Tl$_2$SCl$_6$ [Immm] by HLE17 (remark: doubtful) → hole mass (harmonic mean over directions) 2.459 m_e
AlIn$_6$N$_7$ [R3m] by GGA-PBEsol → elastic constant C44 47.57 GPa, Poisson's ratio (Hill average) 0.326, Vickers hardness (empirical estimate) 8.430 GPa, longitudinal speed of sound in a polycrystal 5.753 km/s, transverse speed of sound in a polycrystal 2.922 km/s, elastic Debye temperature 397.4 K
Zn$_2$HgCdSe$_4$ [P$\bar{4}$2m] by SOGGA (remark: without LO-TO splitting) → top optical phonon 207 cm⁻¹
YFI$_2$ [P6$_3$/mmc], (11$\bar{2}$0) in-plane biaxial strain of -1.5% by vdW-DF → volume 29.3 Å³ per atom
PbB2SnO6 [R-3], +3% uniaxial strain along [0001] by r²SCAN → volume 12.3 Å³ per atom
HfSnO$_3$ [R3m], initial structure: R3c by MACE-MPA-0 (machine-learned potential) → energy relative to the R3m structure 0.00 meV/atom
LaAlSe2 [Pmn21] by GGA-PBEsol → volume 23.4 Å³ per atom
MgSnO3 [P21/m], -0.8% uniaxial strain along [010] by HSE → calculated smallest direct gap 4.246 eV, energy relative to the unstrained cell 0.597 meV/atom, uniaxial stress, positive in tension -1.843 GPa
VNb$_2$CN$_2$ [Cm] by PET-OMat-S (machine-learned potential) → bulk modulus 305 GPa
Cu$_3$Sb [P6$_3$/mmc] by HSE (remark: doubtful: it includes the strain energy of another functional's geometry) → energy of formation -0.02 eV per atom [observed: Cu3Sb (phase not stated): formation enthalpy = -2.5 kcal/mol (298 K)]
Rb2YSbTe4 [P2/m], on the lattice of K2YSbTe4 by r²SCAN → calculated smallest direct gap 1.552 eV
α-CdSO4 by GGA-PBEsol → shear modulus (Hill average) 26.36 GPa, Young's modulus (Hill average) 69.14 GPa, Poisson's ratio (Hill average) 0.311, longitudinal speed of sound in a polycrystal 4.529 km/s, transverse speed of sound in a polycrystal 2.370 km/s
ScCeSi [I4/mmm] by GGA-PBEsol → lattice constant a 4.175 Å, lattice constant c 15.58 Å, density 5.213 g/cm³, mean distance to the nearest neighbour 2.915 Å, shortest distance from Si to its first shell of neighbours 2.836 Å, longest distance from Si to its first shell of neighbours 3.080 Å [observed: a = 4.3, c = 15.8 Å (single crystal, single-crystal X-ray photographs)]
CdCuAgGeSe$_4$ [I$\bar{4}$] by PET-OMat-S (machine-learned potential) → shear modulus (Hill average) 18.16 GPa, Young's modulus (Hill average) 48.72 GPa, elastic constant C11 67.18 GPa, elastic constant C12 45.37 GPa, elastic constant C13 43.11 GPa, elastic constant C33 63.54 GPa
ordered Y$_2$Se$_{2.5}$S$_{0.5}$ [P$\bar{1}$] by r²SCAN → volume 28.2 Å³ per atom
Pt$_5$V [P4/mmm] by GGA-PBEsol → volume 14.6 Å³ per atom
SiTe2 [I-42d] by GGA-PBEsol (remark: without LO-TO splitting) → top optical phonon 375 cm⁻¹
GaNiHf [I4mm] by MACE-MPA-0 (machine-learned potential) → shear modulus (Hill average) 52.06 GPa, Young's modulus (Hill average) 137.9 GPa, elastic constant C11 162.1 GPa, elastic constant C12 112.2 GPa, elastic constant C13 107.9 GPa, elastic constant C33 203.3 GPa
HgCa$_2$O$_2$Cl$_2$ [C2/m] by DSH → calculated smallest direct gap 6.766 eV
Ra$_2$NaO$_6$Cl [Fm$\bar{3}$m] by r²SCAN (remark: doubtful) → hole mass (harmonic mean over directions) 3.188 m_e
Ga$_4$N$_2$PAs [P3m1] by RPA@r²SCAN → energy of formation -0.23 eV per atom
gamma-TaNO, (100) in-plane biaxial strain of +1.2% by DD-r²SCANH → calculated smallest direct gap 3.805 eV [observed: unstrained TaNO (C2/m): smallest direct gap = 2.59 eV (powder, optical)]
BiPbO$_2$I [I4mm] by HSE → calculated smallest direct gap 3.100 eV, median energy of the optical transitions 6.274 eV
Pd$_2$TaP$_2$ [P$\bar{3}$m1] by MS-B86bl → calculated band gap 0.00 eV